Calculated properties

When InNbO4 (space group Cmcm, orthorhombic) is calculated with DFT (PBEsol), the G_Hill is 34.12 GPa, the VRH Young's modulus is 88.20 GPa, the isotropic Poisson ratio (VRH) is 0.293, the longitudinal wave velocity of the polycrystalline aggregate is 4.781 km s⁻¹ and the vt (polycrystal) is 2.588 km s⁻¹.
We ran DFT (r2SCAN) on LaRh2B2N (space group I4/mmm, tetragonal) and found that its phonon-induced electrical resistivity parallel to the basal plane at room temperature is 10.75 μΩ·cm, its phonon resistivity ρph parallel to c at room temperature is 10.28 μΩ·cm, its e-ph coupling constant is 0.212 and its electronic mean free path at room temperature is 20.54 nm.
We ran BLYP on CaAl2La (space group Fm-3m, cubic) and found that its DOS within ~0.2 eV of EF is 0.797 states/eV per atom, its ⟨vF⟩ is 4.357 10⁵ m/s, its G_Hill is 23.78 GPa, its VRH Young's modulus is 59.16 GPa, its elastic stiffness c11 is 54.95 GPa and its elastic stiffness c12 is 30.25 GPa.
When Pt2Cu2AsPS4 (space group Cm, monoclinic) is calculated with vdW-DF3-opt1, the atomic volume is 17 A^3/atom.
When Sn3GeS6Se2 (space group P3m1) is calculated with hybrid DFT (HSE06), the theoretical Eg is 0.9 eV.
We ran DFT (r2SCAN) on Mg4SnS4Te (space group R3m) (remark: doubtful) and found that its me* is 1.20 mₑ.
We ran DFT-LDA on TiRhAs (space group F-43m, cubic) and found that its hole effective mass mh* harmonically averaged over directions is 0.586 mₑ.
In the lab, YVO4 (I41/amd) at ambient pressure shows a volume of 13.28 Å³/atom (diffraction). We ran PET-OMAD-S+D3(BJ) (machine-learned potential) on YVO4 (space group I4_1/amd, tetragonal) (1.5 GPa) and found that its atomic volume is 13 A^3/atom.
When TiRuAl2 (space group P-6m2) is calculated with PET-OMAD-S (machine-learned potential), the elastic stiffness c44 is 96.03 GPa, the isotropic Poisson ratio (VRH) is 0.262, the longitudinal wave velocity of the polycrystalline aggregate is 6.373 km s⁻¹, the vt (polycrystal) is 3.621 km s⁻¹ and the Debye characteristic temperature from elastic data is 487.4 K.
We ran DFT (r2SCAN) on In6AlSb7 (space group I-4m2, tetragonal) (remark: doubtful: the gap is so narrow that the bands may be inverted) and found that its me* is 0.02 mₑ.
We ran PBEsol+DMFT on Ta2WRu (space group Fm-3m, cubic) and found that its largest persistent d-electron local moment in the paramagnet is 0.077 μB, its largest instantaneous d-shell magnetic moment is 1.506 μB and its quasiparticle mass renormalization is 1.035.
When KZrPO5 (space group C2/c, monoclinic) is calculated with DD-RSH-CAM, the theoretical Eg is 7.8 eV.
We ran MACE-MPA-0 (machine-learned potential) on KNaTa2O6 (space group Fm-3m, cubic) and found that its bulk modulus is 181 GPa.
We ran DFT (PBEsol) on Cd5ZnSeS3Te2 (space group Cm, monoclinic) (-1% equibiaxial strain in (010)) (remark: without LO-TO splitting) and found that its highest Γ-point phonon frequency is 298 cm^-1.
When VCuPd2 (space group P4/mmm) is calculated with vdW-DF3-opt2, the DOS within ~0.4 eV of EF is 0.873 states/eV per atom.
When NaCu2Ag3Cl6 (space group C2) is calculated with TM (remark: doubtful: it includes the strain energy of another functional's geometry), the formation energy from the elements is -0.6 eV atom⁻¹.
We ran PET-OMat-S (machine-learned potential) on CdHgZn2Te4 (space group Cm, monoclinic) (under uniaxial strain of -1% in the [100] direction) and found that its atomic volume is 33 A^3/atom.
When La3GaO (space group Pm-3m, cubic) is calculated with hybrid DFT (HSE06) (remark: without LO-TO splitting), the highest Γ-point phonon frequency is 372 cm^-1.
We ran HSE06+D3(BJ) on LaBiO2I2 (space group P4mm, tetragonal) and found that its lowest optical phonon frequency at Γ (imaginary shown as negative) is 39.37 cm^-1.
We ran vdW-DF-cx on Hg5ZnSe2Te4 (space group P3m1) (remark: doubtful: it includes the strain energy of another functional's geometry) and found that its formation energy from the elements is -0.1 eV atom⁻¹.
We ran DFT (PBEsol) on Na2PbSnCl6 (space group R3) (remark: without LO-TO splitting) and found that its highest Γ-point phonon frequency is 226 cm^-1.
When Mo3Si4 (space group I4/mmm, tetragonal) is calculated with optPBE-vdW, the DOS within ~0.2 eV of EF is 0.268 states/eV per atom.
When delta-AuSn (+2.4% equibiaxial strain in (0001)) is calculated with DFT (r2SCAN), the DOS within ~0.2 eV of EF is 0.326 states/eV per atom, the ⟨vF⟩ is 11.84 10⁵ m/s and the mean in-plane stress σ∥ (positive = tensile) is 3.432 GPa.
When AgIn3As2S2 (space group P-4m2, tetragonal) (3 GPa) is calculated with rSCAN, the atomic volume is 25 A^3/atom.